Measurements on Sn3PO4F3 (R3) find an optical gap of 4.31 eV (at room temperature, by diffuse reflectance, on a powder). With PBEsol, we obtain for Sn3PO4F3 (R3) a calculated max. energy gap near EF of 3.732 eV and a calculated electronic gap between occupied and empty levels of 3.732 eV.

With HISS, we obtain for Mg2Pt2ZnIn (P-4m2) (remark: doubtful) a density of states N(E) averaged over approximately EF ± 0.4 eV of 0.352 states/eV per atom and a mixing energy relative to MgPtIn and MgPtZn in the F-43m structure of 21.64 meV atom⁻¹.

Calculations on the (100) surface of Au8Zn2Sn (C2/m) (21.2 Å film) with PBEsol yield a surface energy per unit area of 1.10 J/m^2.

Calculations on Cl substituting for S (next to 1 Hg and 3 Zn) in Cd2HgZn3S6 (P3m1) (1 in 18) with HSE06 (remark: doubtful: a missing or small moment may come from starting with too little spin, or none) yield a total spin magnetic moment of the cell of 0.000 μ_B and a maximum site-projected spin moment of 0.000 μ_B.

With HSE06, we obtain for MgTi5N6(010) (C2/m) (slab thickness = 13.4 Å) a density of states N(E) averaged over approximately EF ± 0.2 eV of 0.271 states/eV per atom.

Calculations on CoPt(001) (P4/nmm) (slab thickness = 21.7 Å) with PBEsol yield an average nearest-neighbor distance of 2.521 Å, a separation of the film's two opposite outermost atomic planes of 19.53 Å and a shortest interatomic distance d_min of 2.438 Å.

With SevenNet-0 (machine-learned potential), we obtain for a neutral N vacancy (next to 4 In and 2 Sc) in Sc2InN3 (P4/mmm) (48-atom cell, from the pure elements) a formation energy of 1.97 eV.

With r2SCAN, we obtain for the (10-10) surface of Ca3RhIn3Ge2 (P-62m) (12.7 Å film) a surface energy per unit area of 0.94 J/m^2.

Calculations on the (110) surface of Ga2GeTe (I-42d) (4.2 Å film) with r2SCAN+rVV10 yield an EA of 3.89 eV.

Calculations on spinel zinc gallate with r2SCAN0 yield a calculated VBM–CBM gap of 5.48 eV.

Calculations on a substitutional Sn impurity at the Ir site in Sc6IrTe2 (P31m) (1 out of 6) with PBEsol yield a substitution energy of 0.64 eV.

With r2SCAN, we obtain for Ge3Si2C (Cm) an average Ge nearest-neighbor distance of 2.139 Å.

With HISS, we obtain for YInV2O8(100) (I-4m2) (slab thickness = 10.5 Å) a calculated direct gap Eg,dir of 5.028 eV.

With WC, we obtain for C54-titanium disilicide a density of states N(E) averaged over approximately EF ± 0.4 eV of 0.367 states/eV per atom.

With SevenNet-l3i5 (machine-learned potential), we obtain for Sc3Zr2Co2 (C2/m) a GH of 20.69 GPa, an aggregate Young's modulus Y (VRH) of 56.48 GPa, a Poisson's ratio from the Hill-averaged bulk and shear moduli of 0.365, a polycrystalline P-wave velocity of 4.312 km s⁻¹, a S-wave velocity of the polycrystalline material of 1.986 km s⁻¹ and a θD from the mean sound velocity of 246.7 K.

Calculations on Rb4KI5 (I4/mmm) with LDA yield a calculated VBM–CBM gap of 3.45 eV.